Pr3FeNi7Al (space group P63/mmc, No. 194); DFT-PBE; formation energy per atom: -0.27 eV atom⁻¹
cubic ZrO2 (space group Fm-3m), at 3 GPa; PET-OMat-S (machine-learned potential); frequency of the lowest Γ-point optical mode (negative values denote imaginary frequencies): 238.6 cm^-1
CoPtCu (space group I4mm, No. 107); DFT-PBE; average DOS within approximately ±0.2 eV of the Fermi level: 0.937 states/eV per atom; ⟨v_F⟩: 3.282 10⁵ m/s; spin polarization near the Fermi level: -61.82 %; maximum spin magnetic moment on a single atom: 1.829 μ_B; orientationally averaged unscreened plasma frequency: 5.981 eV; in-plane Drude plasma frequency: 6.167 eV
In5YN6 (space group P31m, No. 157); PET-MAD-S 1.6 (machine-learned potential); modulus of rigidity (Hill average): 47.90 GPa; E_Hill: 128.0 GPa; elastic stiffness c11: 202.8 GPa; elastic stiffness c12: 106.4 GPa; elastic stiffness c13: 94.45 GPa; elastic stiffness c33: 179.2 GPa
AlB5P6 (space group P-62m, No. 189), pressure: 2 GPa; DFT-PBE (remark: doubtful); average DOS within approximately ±0.4 eV of the Fermi level: 0.082 states/eV per atom
GeSn3S7Se (space group P3m1, No. 156); PBE+D3(BJ); calculated bandgap: 0.36 eV
Hf2Ag (space group I4/mmm, No. 139), (001) biaxial strain, ε = +3%; CHGNet 0.3.0 (machine-learned potential) (remark: doubtful: it relaxed to a cell whose proportions differ from the given one's by over 8%; without LO-TO splitting); ω_max(Γ): 113 cm^-1
Pb2AlNbO6 (space group P4/mmm, No. 123); DFT-PBEsol (remark: doubtful); electron band mass: 0.40 m_e
Ir4GeSi (space group R-3m, No. 166); PET-OMat-S (machine-learned potential); average volume per atom: 15.7 Å3/atom
YGa6 (space group Pm-3m, No. 221); DFT-r2SCAN; density: 4.216 g cm⁻³; mean nearest-neighbor separation: 2.561 Å; lattice constant a: 5.846 Å; average distance from the Ga site to its 5 nearest neighbors: 2.476 Å
TaWGe2Si2 (space group C2/m, No. 12), (010) biaxial strain, ε = +2%; DFT-PBEsol; average volume per atom: 14.9 Å3/atom
melonite (nickel ditelluride); rev-vdW-DF2; lattice constant a: 3.864 Å; cell length c: 5.255 Å; density: 7.671 g cm⁻³; mean nearest-neighbor separation: 2.591 Å; vs experiment: a = 3.869, c = 5.308 Å (melonite, cadmium iodide type), density 7.74 g/cm³ (CdI2 type, powder, X-ray density)
Pd (space group Fm-3m); GFN1-xTB (tight binding); compression modulus: 150 GPa; vs experiment: bulk modulus 180.8 GPa (300 K)
Mn3Sn (space group P63/mmc, No. 194); DFT-PBEsol; average DOS within approximately ±0.2 eV of the Fermi level: 0.927 states/eV per atom; spin polarization near the Fermi level: 4.69 %; maximum spin magnetic moment on a single atom: 1.712 μ_B; vs experiment: ordered moment 3 μB (for Mn, by neutron diffraction)
orthorhombic tridymite (SiO2) (space group C2221), -2.4% biaxial strain in the (100) plane; non-SCC DFTB (tight binding); average volume per atom: 13.1 Å3/atom; vs experiment: unstrained SiO2 (C2221): volume 15.08 Å³/atom (diffraction)
Li4NCl (space group R-3m), -3% biaxial strain in the (0001) plane, other dimensions held; WC; electron band mass: 0.41 m_e